Calculated properties

Formula & Space group & System & Functional & Remark & Result & lab value \\
\hline
sodium iodate (NaIO3) & #62 & (100)-oriented surface, 12.8 Å slab & MACE-MPA-0 (machine-learned potential) & - & surface energy γ 0.34 J m⁻² & - \\
MgPt3 & #221 & - & PET-MAD-S 1.6 (machine-learned potential) & - & ΔH_f -0.62 eV atom⁻¹ & formation enthalpy -178 kJ/mol, or -0.4612 eV/atom (powder, 298 K, solution calorimetry in tin) \\
YCuMnGe2 & #119 & - & r²SCAN+rVV10 & - & density of states within about 0.4 eV of the Fermi energy 0.376 states/eV per atom; spin polarization ratio near the Fermi energy -33.74 %; largest on-site spin moment 3.646 μ_B & - \\
Mn3Co2(001) surface & #15 & 5.8 Å slab & PBEsol+SOC & doubtful & surface energy γ 3.71 J m⁻² & - \\
CaMgP2Se6 & - & neutral Mg(Se) in a sheet, calculated in a cell of 30 atoms & HISS & doubtful & electron affinity (EA) 4.29 eV & - \\
Zr7TaAu2C4As2 & #8 & pair in the far arrangement & HISS & doubtful: it includes the strain energy of another functional's geometry & energy of the pair relative to the two isolated defects 0.004 eV & - \\
zeta′-Au5Sn(10-10) surface & - & 5.9 Å slab & DFT (r2SCAN) & - & density of states within about 0.2 eV of the Fermi energy 0.313 states/eV per atom & - \\
Li2MnTeO6 & #5 & - & DFT (r2SCAN) & - & largest on-site spin moment 2.622 μ_B & - \\
Hg4SSe2Te & I-42m & neutral Hg-on-Se antisite, 32-atom cell & r²SCAN+D4 & - & theoretical HOMO-LUMO energy gap ΔE_HL 0.000 eV & - \\
Sr2LaInTe4 & #10 & neutral La(Sr) (site 1 of 2), calculated in a cell of 32 atoms & WC & doubtful & net spin magnetic moment per cell 0.000 μ_B; largest on-site spin moment 0.000 μ_B & - \\
V3Mn2Fe & #123 & Ni(Mn), site fraction 1/8 & optPBE-vdW & doubtful & density of states within about 0.4 eV of the Fermi energy 1.103 states/eV per atom; spin polarization ratio near the Fermi energy 12.47 %; net spin magnetic moment per cell 1.948 μ_B; largest on-site spin moment 1.385 μ_B & - \\
AuGeP2 & #122 & neutral Ge(P), calculated in a cell of 32 atoms & rev-vdW-DF2 & - & density of states within about 0.4 eV of the Fermi energy 0.396 states/eV per atom & - \\
Pb3SnSe3Te & Amm2 & neutral Te-on-Se antisite (next to 5 Pb and 1 Sn), 32-atom cell, from the pure elements & DFT-PBEsol & - & formation enthalpy 0.33 eV & - \\
Mg2Rh6C & Fm-3m & - & r²SCAN+D3(BJ) & - & density of states within about 0.2 eV of the Fermi energy 0.668 states/eV per atom & - \\
Ti4NbN4 & I4/m & - & DFT-PBEsol & - & volume 10.5 Å3/atom & - \\
AuAgF6 & #149 & Pd(Ag), site fraction 1/6 & r²SCAN+D3(BJ)-ATM & - & theoretical largest gap near E_F 0.373 eV; theoretical HOMO-LUMO energy gap ΔE_HL 0.018 eV & - \\